Calculated properties

SnSrSe₂ (Cm) by PET-MAD-S 1.6 (machine-learned potential) → volume 29.8 Å3/atom
B2 PtAl (Pm-3m) by HSE → volume 14.4 Å3/atom
RuY₂Te (R3̄m) by GGA-PBEsol → volume 25.3 Å3/atom
Sn2S3Se (P-1), +1.6% biaxial strain in the (100) plane by rVV10 → volume 25.4 Å3/atom
ordered Zn₀.₂₅Cd₀.₅Hg₀.₂₅S₀.₇₅Se₀.₂₅ (Pm) by GGA-PBEsol → volume 24.2 Å3/atom
Cu₃SbTe₂S₂ (Cmm2) by SevenNet-0 (machine-learned potential) (remark: doubtful: it relaxed to a cell whose proportions differ from the given one's by over 8%) → volume 24.0 Å3/atom
BeMg3S2Se2 (R3m) by GGA-PBEsol → volume 22.0 Å3/atom
MgSb₂ (Pna2₁) by GGA-PBEsol → volume 35.6 Å3/atom
ferruccite (NaBF₄) (Cmcm), under an applied pressure of 1.5 GPa by PBE0 → volume 11.6 Å3/atom; vs measured: NaBF4 (Cmcm) at ambient pressure: volume = 12.11 Å³/atom (diffraction)
AgAlSe2 (P-4m2) by PBEsol+D3(BJ) → volume 23.4 Å3/atom; vs measured: AgAlSe2 (I-42d): volume = 23.83 Å³/atom (diffraction)
SnCdSeTe (R3m) by WC → volume 35.2 Å3/atom
Zr₂HfLuN (P4/mmm) by mBEEF → volume 19.2 Å3/atom
GaAl2BAs4 (R3m) by PET-OMat-S (machine-learned potential) → volume 21.2 Å3/atom
ordered InTe₀.₅Se₀.₅ (Cm) by HSE06+D3 → volume 33.4 Å3/atom
Ge3Ga3Sb3Se2S (P31m) by rVV10 → volume 27.7 Å3/atom
ordered Zn₀.₅Hg₀.₅S (P4̄m2) by r²SCAN → volume 22.6 Å3/atom
PbSn₃Ge₈ (Cm) by MACE-MPA-0 (machine-learned potential) → volume 27.4 Å3/atom
Pt₃Ru₂ (R3̄m), (0001) biaxial strain, ε = +2.4% by BEEF-vdW → volume 15.6 Å3/atom
SnMo₃S₇Te (P3m1), uniaxial [11̄00] strain of +1% by rVV10 → volume 20.7 Å3/atom
IrBa₂O₄ (I4/mmm), (110) biaxial strain, ε = -1% by SG4 → volume 14.8 Å3/atom
SnCu₂Te₃ (Imm2) by r²SCAN → volume 28.7 Å3/atom
Cu₄AlTa (F4̄3m) by HISS → volume 13.3 Å3/atom
HgSbP (Cm), -1.6% uniaxial strain along [010] by r²SCAN+D3(BJ) → volume 28.1 Å3/atom
Al₂MoTi₅C₄ (P3̄m1) by HSE → volume 12.4 Å3/atom